Computed values

BaUO$_3$ (Imma) by r²SCAN => average volume per atom 17 A^3/atom
CuHS (P2$_1$2$_1$2$_1$) by GGA-PBE => average volume per atom 16 A^3/atom
Y$_3$Cu$_4$Ge$_4$ (Immm) by r²SCAN => average volume per atom 18 A^3/atom
TbB$_4$ (P4/mbm) by GGA-PBE => average volume per atom 10 A^3/atom; vs experiment: volume 10.25 Å³/atom (diffraction)
Hg3Au2S4 (Pban) by r²SCAN => average volume per atom 26 A^3/atom
alpha-SnS by GGA-PBE => average volume per atom 26 A^3/atom; vs experiment: volume 24.54 Å³/atom (diffraction)
CrO (P4$_2$/mmc) by r²SCAN+U => average volume per atom 12 A^3/atom
RaMnO(BO3) (P21/m) by r²SCAN+U+rVV10 => average volume per atom 14 A^3/atom
DyPtCuGe2 (I-4m2) by GGA-PBE => average volume per atom 18 A^3/atom
GaSbO$_4$ (P2/c), NM calculation by r²SCAN+rVV10 => average volume per atom 10 A^3/atom
KFe$_2$P$_2$ (I4/mmm), NM calculation by r²SCAN+rVV10 => average volume per atom 18 A^3/atom
Ba7Mo2Tc4O21 (R-3m) by r²SCAN+U => average volume per atom 14 A^3/atom
TmMg$_3$ (P6$_3$/mmc) by GGA-PBE => average volume per atom 25 A^3/atom
MnFeIr$_4$ (P4/mmm) by GGA-PBE => average volume per atom 14 A^3/atom
Rb$_3$VTe$_4$ (I-43m) by r²SCAN => average volume per atom 42 A^3/atom
CoMnS$_2$ (P6$_3$mc) by r²SCAN => average volume per atom 20 A^3/atom
SrNi$_2$O$_5$ (C2/c) by r²SCAN => average volume per atom 12 A^3/atom
KBa2Nb3O10 (Amm2) by r²SCAN => average volume per atom 14 A^3/atom
LiAg$_3$TiTe$_4$ (P-43m) by r²SCAN+rVV10 => average volume per atom 29 A^3/atom
Cs$_2$BaF$_4$ (Pbca) by HSE => average volume per atom 27 A^3/atom
TlAgS (Pnma) by optB86b-vdW => average volume per atom 24 A^3/atom
FeF$_4$ (Im-3) by GGA-PBE => average volume per atom 16 A^3/atom
Li$_2$CuCrO$_4$ (Imma) by r²SCAN => average volume per atom 9 A^3/atom
Co3V3S8 (R-3m) by r²SCAN => average volume per atom 17 A^3/atom